Simulation summary

crystal & symmetry & case & functional & volume [A^3/atom] & experiment \\
\hline
cubic TaC & - & - & LAK & 11.3 & volume 11.04 Å³/atom (diffraction) \\
PbHgSe₂ & R3̄m & external pressure of 1 GPa & MACE-MPA-0 (machine-learned potential) & 26.4 & - \\
TiNbO₄ & R3̄m & - & PBEsol & 9.7 & - \\
Zr2WVO8 & Cmmm & -1.5% biaxial strain in the (001) plane & MACE-MPA-0 (machine-learned potential) & 12.3 & - \\
BaHoMn2O6 & Cmmm & - & PBE+U & 11.9 & - \\
PbSc2B2O7 & R32 & -1% uniaxial strain along [0001] & PBE & 17.1 & - \\
PtNiGe₂ & Pmc2₁ & under uniaxial strain of -1% in the [001] direction & PBE & 15.3 & - \\
Fe2Ni3 & I4/mmm & - & EAM (force field) & 11.2 & - \\
Sr₂TiRuO₆ & I4/m & - & MACE-MPA-0 (machine-learned potential) & 12.5 & - \\
TiWO5 & Amm2 & +0.75% biaxial strain in the (100) plane & LDA & 12.8 & - \\
Pt₇Ni & P2/m & (001) biaxial strain, ε = -1% & MACE-MPA-0 (machine-learned potential) & 15.1 & - \\
rhombohedral Sb & R3̄m & - & MACE-MPA-0 (machine-learned potential) & 32.4 & volume 30.14 Å³/atom (diffraction) \\
Hg2SeTe & P3m1 & - & PBE & 33.9 & - \\
Pb₂SnGe & P4̄m2 & under uniaxial strain of -3% in the [110] direction & LAK & 38.1 & - \\
PbZnSSe & Pmm2 & - & PET-OMat-S (machine-learned potential) & 26.7 & - \\
Si2GeSn & P3m1 & -1.6% uniaxial strain along [11-20] & PBEsol & 23.8 & - \\
Ba₃HfTi₂O₉ & P4/mmm & external pressure of 3 GPa & PBEsol & 13.0 & - \\
AlMoC & P31m & - & PBEsol & 11.8 & - \\
Hf₂WRuN₄ & Pmmm & - & PET-OMat-S (machine-learned potential) & 10.9 & - \\
Cs₄Fe₃NiF₁₂ & Im3̄m & - & PBE+U & 16.0 & - \\
Rb3Ca2Cl7 & I4/mmm & - & PBEsol & 31.5 & - \\
Pr₂MnPt₄In₃ & P2₁/m & - & PBE & 21.1 & - \\
YScIn₂N₄ & Cm & - & PBEsol & 12.6 & - \\
AuBi & P4/mmm & - & PBEsol & 23.0 & - \\
Al₃BN₄ & Pm & external pressure of 2 GPa & PET-OMat-S+D3(BJ) (machine-learned potential) & 9.2 & - \\
L11 PtPd & R-3m & -3% biaxial strain in the (0001) plane & PBEsol & 14.3 & - \\
MoSiC₂ & P3m1 & (0001) biaxial strain, ε = +2.4% & PBE & 12.1 & - \\
defect chalcopyrite HgGa2Se4 & I-4 & -2% biaxial strain in the (110) plane & r²SCAN & 25.5 & - \\
B1 LaSb & - & (001) biaxial strain, ε = +1% & PBEsol & 34.1 & unstrained LaSb (Fm-3m): volume 34.35 Å³/atom (diffraction) \\
ScBiO₂Te & I4mm & - & PBEsol & 17.8 & - \\
Rb₂WHgF₆ & Fm3̄m & - & PBEsol & 22.4 & - \\
VGe₂Sb & P3m1 & external pressure of 6 GPa & r²SCAN+D3(BJ) & 20.4 & - \\